DFT results

AlAsIn3N3 (space group P3m1), point defect As_In^{×} (site 2 of 3), 32-atom supercell by HSEsol → electronic DOS in a window of about ±0.4 eV centered on the Fermi energy 0.056 states/eV per atom
NiCu2Al3 (space group P4/mmm), Li substituting for Cu, 1 in 8 by DFT (PBEsol) → electronic DOS in a window of about ±0.4 eV centered on the Fermi energy 0.233 states/eV per atom
Al2RhRu (space group P4/mmm) by hybrid DFT (HSE06) → electronic DOS in a window of about ±0.4 eV centered on the Fermi energy 0.268 states/eV per atom
BaScAgS2Se (space group Cmcm) by hybrid DFT (HSE06) → calculated band gap 1.96 eV
Ag4S3SeTe4Y4 (space group Pm) by hybrid DFT (HSE06) → formation enthalpy -1.36 eV atom⁻¹
Cr5Rh (space group P4/mmm), point defect Mn_Cr (13-fold site), 1 out of 20 by DFT (r2SCAN) (remark: doubtful) → a 2.977 Å, unit cell dimension c 9.006 Å, avg. dopant–NN distance (13 neighbors) 2.744 Å, ΔV_atom/V_atom 0.587 %
zinc-blende CdSe (space group F-43m) by DFT (PBEsol) → cell volume per atom 28.0 Å^3/atom [experimental value: CdSe (P63mc): volume 28.05 Å³/atom (diffraction)]
AgPS (space group Pnma), point defect Se_S, 1 out of 8 by hybrid DFT (HSE06) → calculated widest band gap in the vicinity of the Fermi level 0.829 eV, calculated HOMO-LUMO gap 0.829 eV
AlO6Sr2Zr (space group Fm-3m), point defect Zr_Sr^{×}, 30-atom supercell by DFT (r2SCAN) → mean radial displacement of the defect's first coordination shell (positive outward) -0.112 Å, displacement d_max of the most displaced host atom 0.656 Å
La2RuAgC (space group P4/mmm), Cd substituting for Ag, 1 in 6 by DFT (LDA) (remark: doubtful: it includes the strain energy of another functional's geometry) → substitution energy -0.18 eV
CoNbNiRu (space group Pmmm) by DFT (PBEsol) → electronic DOS in a window of about ±0.4 eV centered on the Fermi energy 0.913 states/eV per atom, spin polarisation near the Fermi level -8.56 %, largest single-site spin moment (m_max) 0.676 μ_B
SrAg4 (space group I4/mmm) by PET-OMAD-S (machine-learned potential) → stiffness matrix element C44 17.20 GPa, Hill-averaged Poisson ratio 0.408, longitudinal wave velocity of the polycrystalline aggregate 3.089 km s⁻¹, transverse elastic wave velocity in the polycrystal 1.218 km s⁻¹, θD^el 146.1 K